First-principles data

Q: What does r2SCAN give for Cs2KYF6 (Fm-3m, cubic)?
A: The shear modulus is 17 GPa and the Young's modulus is 44 GPa.

Q: What does r2SCAN+U give for VOF (Pmn21)?
A: The magnetization M is 0.67 Bohr magnetons per atom.

Q: What does r2SCAN give for YInSnCl6 (Pna21, orthorhombic)?
A: The cell volume per atom is 32.5 A^3/atom.

Task: estimate the r2SCAN+rVV10 result for CsMgBr3 (P63/mmc).
Answer: shear modulus 8.4 GPa and Young's modulus 22 GPa

Task: estimate the r2SCAN result for PdSb2O6 (P-31m, trigonal).
Answer: formation energy per atom -1.22 eV atom⁻¹

Task: estimate the r2SCAN+rVV10 result for K2MnSe2 (Ibam, orthorhombic).
Answer: maximum atomic magnetic moment μ_max 4.16 μ_B, magnetization 0.00 T and min(E_non-FM) − EFM -169.9 meV per magnetic atom

Q: What does r2SCAN+U+rVV10 give for MnTi2Br6 (P-31m)?
A: The formation energy per atom is -1.40 eV atom⁻¹.

Q: What does HSE06 give for Ba2RhH5 (P4/nmm)?
A: The computed band gap is 0.86 eV.

Task: estimate the r2SCAN result for CaEu2(BO3)2 (R-3m).
Answer: cell volume per atom 12.8 A^3/atom

Task: estimate the r2SCAN+rVV10 result for NiCr2S2Cl4 (P-1).
Answer: conduction band edge spin splitting 0.91 eV

Q: What does r2SCAN give for ReRu (Pmma, orthorhombic)?
A: The formation energy per atom is -0.10 eV atom⁻¹.

Q: What does r2SCAN give for La3ZrSb2As3 (P63/mcm)?
A: The magnetization M is 0.00 Bohr magnetons per atom.

Task: estimate the r2SCAN result for Y3Sc5O12 (Pm, monoclinic).
Answer: cell volume per atom 12.0 A^3/atom

Task: estimate the r2SCAN+U result for VBr2 (Fd-3m, cubic).
Answer: ρ 4.40 g cm⁻³ and E_compound − E_competing phases -218 meV per atom
Measurements on VBr2 (P-3m1) find a density of 4.58 g/cm³ (298 K).

Q: What does r2SCAN give for Gd2Rh6B (Fm-3m, cubic)?
A: The magnetization M is 1.57 Bohr magnetons per atom.

Task: estimate the r2SCAN result for TlMn2ScSe4 (P-3m1, trigonal).
Answer: energy lowering from the trial's own spin structure to the most stable one found, whether collinear or non-collinear 12.5 meV per magnetic atom, frozen-geometry noncollinear (NCL) energy gain 11.1 meV per magnetic atom, relative spin angle θ for the closest neighbors that are not collinear 120 °, energy gain of noncollinear order over the lowest collinear state 10.4 meV per magnetic atom, noncoplanar energy gain ΔE vs. the lowest collinear or coplanar spin arrangement 0.0 meV per magnetic atom and stabilization energy of the lowest collinear or noncollinear state relative to the ferromagnet 110 meV per magnetic atom

Task: estimate the r2SCAN result for Sr2Cr3NiAs4 (C2/m, monoclinic).
Answer: magnetization M 0.00 Bohr magnetons per atom

Q: What does HSE06 give for antifluorite Na2Se (Fm-3m, cubic)?
A: The computed Eg^dir is 3.00 eV.

Task: estimate the r2SCAN+rVV10 result for AgS2Cl6 (P-1, triclinic).
Answer: ρ 2.83 g cm⁻³, E_compound − E_competing phases 24 meV per atom and cohesive energy of the solid 2.29 eV atom⁻¹

Q: What does r2SCAN give for MnCo2B3 (Pnma)?
A: The ρ is 7.19 g cm⁻³, the E_compound − E_competing phases is 48 meV per atom, the cohesive energy of the solid is 5.51 eV atom⁻¹ and the density of states at the Fermi energy is 0.27 per eV per atom.

Q: What does the learned potential PET-MAD, at its own relaxed structure and not DFT's give for La5Sb3As (P63/mcm, hexagonal)?
A: The equilibrium volume predicted by a machine-learned interatomic potential is 31.66 A^3/atom, the formation energy ΔEf predicted by a machine-learned interatomic potential (MLIP) for its own relaxed structure is -1.389 eV atom⁻¹ and the distance to the convex hull for the structure optimised solely with a machine-learnt potential is 70 meV per atom.

Q: What does r2SCAN give for Zr2Co (I4/mcm, tetragonal)?
A: The formation energy per atom is -0.17 eV atom⁻¹.
Experimentally, Zr2Co (I4/mcm) has a formation enthalpy of -79.3 kJ/mol (by direct synthesis calorimetry).

Task: estimate the r2SCAN0 result for Rb2LiAlF6 (P4/mmm).
Answer: formation energy per atom -3.50 eV atom⁻¹

Q: What does r2SCAN+rVV10 give for BaFeSi2O6 (I4/mmm)?
A: The cell volume per atom is 13.9 A^3/atom.

Task: estimate the r2SCAN+rVV10 result for Cs2TlCl6 (Fm-3m, cubic).
Answer: magnetization M 0.11 Bohr magnetons per atom

Q: What does r2SCAN give for ScAlSe3 (C2/m, monoclinic)?
A: The formation energy per atom is -1.45 eV atom⁻¹.

Q: What does r2SCAN give for LaFe3Ni2 (P6/mmm, hexagonal)?
A: The cell volume per atom is 15.3 A^3/atom.

Task: estimate the G₀W₀@r2SCAN result for (H3O)2KAl3F12 (R-3m).
Answer: computed G0W0+SOC direct band gap 12.51 eV and computed energy of the minimum direct gap above Eg in G₀W₀ with SO coupling 0.03 eV

Task: estimate the DD-r2SCANH with spin-orbit coupling result for sulvanite-type Cu3TaSe4 (P-43m, cubic).
Answer: DD-r²SCANH direct–fundamental gap difference Eg,dir − Eg 0.54 eV

Q: What does r2SCAN+rVV10 give for HgB2C8N8 (P-3m1, trigonal)?
A: The cell volume per atom is 16.3 A^3/atom.

Task: estimate the r2SCAN result for Ti2Bi (I4/mmm, tetragonal) (spin polarisation off).
Answer: cell volume per atom 20.4 A^3/atom

Task: estimate the DD-r2SCANH with spin-orbit coupling result for CsLuTe2 (R-3m).
Answer: DD-r²SCANH direct–fundamental gap difference Eg,dir − Eg 0.70 eV